Simulation summary

Formula & Symmetry & System & Functional & Remark & Result & experiment \\
\hline
LaMg4Sr3 & No. 123 & at the lattice parameters of Ba3Mg4La & HSE06 & - & D(E) averaged from about 0.2 eV below to about 0.2 eV above EF 0.820 states/eV per atom & - \\
SrCrF6 & Fm-3m & - & MS-B86bl & - & average volume per atom 19.9 A^3/atom & SrCrF6 (R-3m): volume = 12.52 Å³/atom (diffraction) \\
Hf3Ru4Zn & R-3m & +3% biaxial strain in the (0001) plane & r2SCAN+D3(BJ)-ATM & - & D(E) averaged from about 0.2 eV below to about 0.2 eV above EF 0.425 states/eV per atom; strain energy 30.00 meV per atom; avg. in-plane stress (+ = tension) 9.857 GPa & - \\
Li10SiP2Se12 & P42mc & -1% uniaxial strain along [100] & HISS & - & theoretical band gap 2.87 eV & - \\
F6Mn2Pb & No. 162 & antiferromagnetic order between adjacent (11-20) planes & HSE06 & - & theoretical band gap 4.71 eV & - \\
VCo2Ge & Fm-3m & - & PBEsol & - & elastic stiffness constant C12 208.6 GPa; elastic stiffness constant C44 128.6 GPa; maximum local spin moment 1.018 μB; Poisson's ratio (Hill) 0.369 & - \\
Br6CrRu & No. 12 & - & HSE06 & - & theoretical band gap 0.00 eV & - \\
low-temperature orthorhombic CuLa2O4 & - & [001]–[100] shear strain: +2.25% & mBEEF & - & theoretical band gap 0.00 eV & - \\
Cs2Cu2SnTe4 & No. 21 & - & r²SCAN & - & theoretical band gap 0.18 eV & - \\
Ba7S2Y3 & No. 65 & - & MS-B86bl & - & D(E) averaged from about 0.4 eV below to about 0.4 eV above EF 1.592 states/eV per atom & - \\
CrPV & No. 162 & - & SevenNet-l3i5 (machine-learned potential) & doubtful: it relaxed to a cell whose proportions differ from the given one's by over 8% & average volume per atom 13.6 A^3/atom & - \\
Cs2MgSe4Sn & No. 121 & - & r²SCAN & - & heat of formation -1.17 eV atom⁻¹ & - \\